- MgCdCoAs$_2$O$_8$ [P1, No. 1], biaxial ε$_∥$ = +0.8%, (001) plane: HSE06 largest spin moment on one atom 2.734 μB
- CaFeAs$_2$O$_6$ [R3, No. 146]: CAM-B3LYP largest spin moment on one atom 4.197 μB, median energy of the optical transitions 10.40 eV
- ScNi$_2$TaO$_6$ [R3, No. 146]: TASK largest spin moment on one atom 1.645 μB
- 2H-CuCrO$_2$, up-up-down-down magnetic structure: r2SCAN largest spin moment on one atom 2.751 μB, energy relative to the parallel start -0.128 meV per Cr atom [lab value: CuCrO2 (R-3m): ordered moment 2.8 μB (for Cr, give or take 0.2, the largest moment of an elliptical helix, at 5 K, by neutron diffraction, on a single crystal)]
- VOF2 [C2/c]: HSE06 largest spin moment on one atom 1.047 μB
- CrGaB$_2$O$_6$ [R$\bar{3}$, No. 148], +1.5% uniaxial strain parallel to [0001]: rSCAN largest spin moment on one atom 2.743 μB
- Sr$_2$Cu$_2$Cr$_2$TeS$_5$ [Pm, No. 6], at the lattice parameters of Ba$_2$Cu$_2$Cr$_2$TeS$_5$: SCAN+rVV10 largest spin moment on one atom 3.106 μB
- Cs$_2$NaVClF$_5$ [I4mm, No. 107], in the ferromagnetic phase: HSE06 largest spin moment on one atom 1.866 μB